* ordered Ba0.5Sr0.25Ca0.25O [P2/m]: HSE06 computed maximum bandgap in the neighbourhood of the Fermi energy 3.753 eV, computed highest occupied to lowest unoccupied eigenvalue gap 3.753 eV
* BeZnSeTe [Pmm2], neutral Te_{i}, 32-atom simulation cell: HSE06 computed maximum bandgap in the neighbourhood of the Fermi energy 2.273 eV, computed highest occupied to lowest unoccupied eigenvalue gap 2.273 eV
* BaAlBO3F2 [P-62c], P_{O}, 1 out of 18: HSE06 computed maximum bandgap in the neighbourhood of the Fermi energy 3.112 eV, computed highest occupied to lowest unoccupied eigenvalue gap 2.315 eV, net spin magnetisation per cell 1 μB, largest single-site spin moment (m_max) 0.282 μB [measured: undoped BaAlBO3F2 (P-62c): optical gap 7.52 eV (UV absorption edge)]
* Li5PS4Cl2 [Amm2], Bi_{S} (4-fold site), 6.25% Bi substitution: HSE06 (remark: doubtful: the cells may be in different spin or electronic states, so their differences needn't come from the stated change) computed maximum bandgap in the neighbourhood of the Fermi energy 1.134 eV
* Mg3Cd3STe5 [P3m1]: RS-DDH computed maximum bandgap in the neighbourhood of the Fermi energy 1.657 eV, computed highest occupied to lowest unoccupied eigenvalue gap 1.657 eV
* ordered Ga0.75Al0.25As0.5Sb0.5 [Cmm2], B_{Al}, 1 out of 4: DD-r²SCANH computed maximum bandgap in the neighbourhood of the Fermi energy 0.819 eV, computed highest occupied to lowest unoccupied eigenvalue gap 0.819 eV
* ordered Mg0.5Zn0.5Ga2O4 [C2/m]: M05 computed maximum bandgap in the neighbourhood of the Fermi energy 4.604 eV, computed highest occupied to lowest unoccupied eigenvalue gap 4.604 eV [measured: Mg0.5Zn0.5Ga2O4 (alloy, spinel, Fd-3m): optical gap 4.75 eV (single crystal, optical absorption)]
* beta-As2Te3 [R-3m], Bi substituting for As, 1 in 14: HISS+SOC computed maximum bandgap in the neighbourhood of the Fermi energy 0.495 eV, computed highest occupied to lowest unoccupied eigenvalue gap 0.495 eV [measured: undoped As2Te3 (C2/m): band gap 1.0 eV (298 K)]
* Ca3RuO6 [R-3], N substituting for O (site 2 of 2), 1 in 24: HSE06 (remark: doubtful) computed maximum bandgap in the neighbourhood of the Fermi energy 1.014 eV
* Zr3S2Se4, neutral V_{Zr} (next to 4 S and 2 Se) in a sheet, 27-atom simulation cell: HSE06 computed maximum bandgap in the neighbourhood of the Fermi energy 2.231 eV, computed highest occupied to lowest unoccupied eigenvalue gap 2.231 eV
* beryllium zinc telluride (Be3Zn4Te7) [R3m]: r2SCAN computed maximum bandgap in the neighbourhood of the Fermi energy 2.174 eV, computed highest occupied to lowest unoccupied eigenvalue gap 2.174 eV
* Ga3TeSeS, Al_{Ga} (next to 1 Ga, 1 S and 2 Te) in a sheet, 8.33% Al substitution: PBEsol computed maximum bandgap in the neighbourhood of the Fermi energy 1.464 eV, computed highest occupied to lowest unoccupied eigenvalue gap 1.464 eV